{"formula": "Zn3Mg4O7(100) surface", "sg": "#12", "case": "thickness t = 9.5 Å", "xc": "GGA-PBE", "ionization potential [eV]": 4.40}
{"formula": "Cd4SSeTe2", "sg": "#160", "case": "Al_Cd (next to 3 Se and 1 Te), 1 of 16 replaced", "xc": "LDA", "remark": "doubtful: it includes the strain energy of another functional's geometry", "substitutional energy [eV]": 0.28}
{"formula": "thortveitite-type Cd2As2O7", "sg": "C2/m", "case": "(110) surface, 16.7 Å film", "xc": "GGA-PBE", "surface energy γ [J/m2]": 0.35}
{"formula": "Zn3SeTe2", "sg": "#119", "xc": "r2SCAN+D4", "theoretical widest band gap in the vicinity of the Fermi level [eV]": 1.658, "theoretical highest occupied to lowest unoccupied eigenvalue gap [eV]": 1.658}
{"formula": "1T-FeCl2", "sg": "#164", "xc": "LDA", "magnetic moment per atom [μ_B/atom]": 1.33, "expt.": "FeCl2 (R-3m): saturation moment per atom = 1.467 μB (single crystal, in a saturating field, 4.2 K, saturation magnetisation above the metamagnetic transition)"}
{"formula": "ordered Mg0.5Cd0.5Se", "sg": "#156", "xc": "PET-OMat-S+D3(BJ) (machine-learned potential)", "formation energy from the elements [eV per atom]": -0.88}
{"formula": "SnMg2GeO6", "sg": "#146", "case": "Si_Ge, 1 of 4 replaced", "xc": "PBE0@PBE", "theoretical widest band gap in the vicinity of the Fermi level [eV]": 5.726, "theoretical highest occupied to lowest unoccupied eigenvalue gap [eV]": 5.726}
{"formula": "GeSi2(010) surface", "sg": "#44", "case": "slab thickness 11.7 Å, H-passivated", "xc": "GGA-PBE", "ionization potential [eV]": 4.44}
{"formula": "Ag3NaF4", "sg": "#221", "xc": "GGA-PBEsol", "remark": "doubtful", "electronic DOS in a window of about ±0.4 eV centered on the Fermi energy [states/eV per atom]": 0.104}
{"formula": "φ-In2Ag(101) surface", "case": "thickness t = 13.4 Å", "xc": "PW91", "WF [eV]": 4.04}
{"formula": "Ga2Li3", "sg": "#166", "xc": "optB88-vdW", "electronic DOS in a window of about ±0.4 eV centered on the Fermi energy [states/eV per atom]": 0.186}
{"formula": "Cu3Ge", "sg": "#187", "xc": "GGA-PBEsol", "cell length a [Å]": 2.693, "c lattice constant [Å]": 8.191}
{"formula": "monoclinic GeP", "case": "isolated sheet, 1L nanosheet", "xc": "r²SCAN", "ionization potential [eV]": 5.91}
{"formula": "HfSSe", "sg": "P3m1", "case": "sheet, 5 layers", "xc": "PET-OMat-S+D3(BJ) (machine-learned potential)", "cleaving energy [J/m2]": 0.43}
{"formula": "Fe2AsCl", "sg": "#99", "case": "S_Cl, 12.5% S-doped", "xc": "GGA-PBEsol", "electronic DOS in a window of about ±0.4 eV centered on the Fermi energy [states/eV per atom]": 0.568, "electron spin polarization in an energy window around E_F [%]": -0.95, "net spin magnetisation per cell [Bohr magnetons]": 35.2, "maximum site-projected spin moment [Bohr magnetons]": 2.251}
{"formula": "CrVO2Cl2", "sg": "#25", "case": "isolated sheet, thickness of 3 layers", "xc": "LDA+U", "remark": "doubtful", "ionization potential [eV]": 6.33}
{"formula": "ordered Ta0.5Nb0.5P(010) surface", "sg": "#44", "case": "thickness t = 10.0 Å", "xc": "HSE", "WF [eV]": 4.91}
{"formula": "BaPd2As2", "sg": "P2/m", "case": "neutral Ba vacancy, 30-atom cell", "xc": "GGA-PBEsol", "average outward displacement of the defect's nearest neighbors [Å]": -0.014, "greatest distance moved by any host atom [Å]": 0.077}
{"formula": "ScBaGeSi", "case": "(010) surface slab, thickness: approx. 8 Å, indexing: ordered cell, substitution: Pb for outermost Ge", "xc": "PW91", "WF [eV]": 3.07}
{"formula": "ordered Ga0.5Al0.5Sb(010) surface", "sg": "#8", "case": "thickness t = 8.2 Å", "xc": "GGA-PBE", "theoretical energy gap [eV]": 0.00}
{"formula": "Bi2O2Se", "sg": "I4/mmm", "xc": "GLLB-SC", "theoretical E_g^dir [eV]": 2.472}
{"formula": "PbAu2P2", "sg": "#63", "case": "Au_Pb[0], 30-site supercell, all Δμ = 0 relative to the elemental phases", "xc": "GGA-PBEsol", "formation energy [eV]": 0.59}
{"formula": "In2NP(11-20) surface", "sg": "#156", "case": "thickness t = 3.9 Å", "xc": "GGA-PBE", "theoretical energy gap [eV]": 1.51}
{"formula": "GeBi2Te4", "sg": "R-3m", "case": "sheet, 1 layer", "xc": "rVV10", "cleaving energy [J/m2]": 0.42}
{"formula": "NbP(110) surface", "sg": "#109", "case": "thickness t = 3.5 Å", "xc": "GGA-PBEsol", "surface energy γ [J/m2]": 2.41}
{"formula": "SnSiC2", "sg": "R3m", "xc": "PET-OMAD-S (machine-learned potential)", "mean atomic volume [Å³ per atom]": 13.1}
{"formula": "CoZn3O4", "sg": "Pm", "case": "boron at the zinc position (site 3 of 3), substitution level 1/12", "xc": "GGA-PBE", "net spin magnetisation per cell [Bohr magnetons]": 0.000, "maximum site-projected spin moment [Bohr magnetons]": 2.377}
{"formula": "In6Cd6Zn3Mg", "sg": "#1", "xc": "PET-OMat-S (machine-learned potential)", "mean atomic volume [Å³ per atom]": 23.5}
{"formula": "Zr2Ag(001) surface", "sg": "#139", "case": "thickness t = 6.1 Å", "xc": "PET-MAD-S 1.6 (machine-learned potential)", "surface energy γ [J/m2]": 2.55}
{"formula": "alpha-MgLiP", "case": "Se_P, 1 of 16 replaced", "xc": "r²SCAN", "cell length a [Å]": 5.986, "mean distance between the dopant and its 8 nearest neighbours [Å]": 2.728, "change in cell volume per atom [%]": 0.463}
{"formula": "Pb3Sn2GeP6", "sg": "P31m", "xc": "r2SCAN+D3(BJ)", "remark": "doubtful", "hole eff. mass (directional harmonic avg.) [m_0]": 0.437}
{"formula": "HfSiN2O", "sg": "#8", "xc": "GGA-PBE", "mean atomic volume [Å³ per atom]": 14.5}